crystal  symmetry  case  functional  remark  highest optical phonon frequency at Γ [cm⁻¹]  observed
Al$_2$NP  P3m1, trigonal  (0001) biaxial strain, ε = +0.5%  SevenNet-l3i5 (machine-learned potential)  without LO-TO splitting  617  -
MgCdZn$_2$O$_4$  P3m1, trigonal  -  SevenNet-0+D3(BJ) (machine-learned potential)  without LO-TO splitting  589  -
SbAlNP  R3m  -  PET-OMAD-S (machine-learned potential)  without LO-TO splitting  646  -
Al$_4$TeSe$_2$S  -  2D slab  DFT (LDA)  without LO-TO splitting  462  -
Ga$_2$Al$_2$SnO$_8$  C2/m, monoclinic  -  DFT (PBEsol)  without LO-TO splitting  820  -
CsCl-type LaHg  Pm-3m  -  MACE-MPA-0 (machine-learned potential)  without LO-TO splitting  72  -
CdZnSSe  P3m1, trigonal  -  PET-OMAD-S (machine-learned potential)  without LO-TO splitting  326  -
Rb$_2$Ni$_3$S$_4$  Fmmm, orthorhombic  -1.5% strain applied along the [010] axis  DFT (PBEsol)  without LO-TO splitting  383  -
InGaSeTe  P-6m2  +1% biaxial strain in the (0001) plane  PBE+D3(BJ)  doubtful: differences from other cells or methods may come from unequal k-meshes, smearings or other settings; without LO-TO splitting  272  -
Ga$_8$P$_2$As$_3$Sb$_3$  P3m1, trigonal  -  MACE-MPA-0 (machine-learned potential)  without LO-TO splitting  351  -
gallia  R3m, rhombohedral  lattice parameters set to Al$_2$O$_3$ values  DFT (r2SCAN)  without LO-TO splitting  892  unstrained Ga2O3 (β, C2/m): highest zone-centre phonon = 763 cm⁻¹ (298 K, Ag(10), highest Raman-active mode)
IrCo$_2$Ni  P4/mmm, tetragonal  -  MACE-MPA-0 (machine-learned potential)  without LO-TO splitting  229  -
ordered Ge$_{0.75}$Si$_{0.25}$  P3m1, trigonal  (0001) biaxial strain, ε = +2.4%  rev-vdW-DF2  without LO-TO splitting  357  -
TiHfCN  P4/mmm, tetragonal  (001) biaxial strain, ε = +1%  PET-MAD-S 1.6 (machine-learned potential)  without LO-TO splitting  640  -
tetragonal lead titanium oxide  P4mm, tetragonal  (001) biaxial strain, ε = +1%  DFT (PBEsol)  without LO-TO splitting  625  unstrained PbTiO3 (tetragonal perovskite, P4mm): highest zone-centre phonon = 626.8 cm⁻¹ (ceramic, 300 K, unpolarised Raman)
YInN$_2$  P3m1, trigonal  -  DFT (LDA)  without LO-TO splitting  535  -